DFT results

ZB InAs / PET-OMat-S+D3(BJ) (machine-learned potential) / volume 28.6 Å³/atom; vs expt.: volume = 27.79 Å³/atom (diffraction)
WTi2HfS8 (tungsten titanium hafnium sulfide) (P-6m2) / PBE+D3(BJ) / volume 18.9 Å³/atom
CsK2 (P63/mmc) / PW91 / theoretical band gap 0.00 eV
InGaO3 (indium gallium oxide) (R32), -1% biaxial strain in the (11-20) plane / optB88-vdW / theoretical band gap 1.41 eV; vs expt.: unstrained InGaO3 (β-Ga2O3 type, C2/m): band gap = 3.3 eV (approximate)
ordered SnS1.4Se0.6 (P3m1), P3m1 order with 20% unlike pairs / PBEsol0 (remark: doubtful: it includes the strain energy of another functional's geometry) / energy relative to the P3m1 order with 30% unlike pairs 0.128 meV/atom
LiRhSc2 (Fm-3m) / DFT (LDA) / lowest optical phonon at the zone centre (negative if imaginary) 163.0 cm⁻¹
Ta3Cu intermetallic (Pm-3m) / EAM (force field) / lowest optical phonon at the zone centre (negative if imaginary) 114.5 cm⁻¹
ScGe2SbS5, sheet / DFT-HSE06 / theoretical band gap 1.17 eV